At the rVV10 level, monoclinic C8H8I4 (space group P21/c) (+2% strain applied along the [010] axis) shows a volume of 15.2 Å³ per atom. According to PET-MAD-S 1.6+D3(BJ) (machine-learned potential), triclinic C28H24N2O4S4 (space group P-1) (pressure: 1 GPa) has a volume of 9.5 Å³ per atom. In the lab, C28H24N2O4S4 (P-1) at ambient pressure shows a volume of 10.78 Å³/atom (296 K, diffraction). According to DFT (PBEsol), trigonal PbSi5Ge6 (space group P3m1) has a volume of 22.7 Å³ per atom. According to DFT (PBEsol), tetragonal CsKIn2Pb2 (space group P4mm) has a volume of 37.0 Å³ per atom.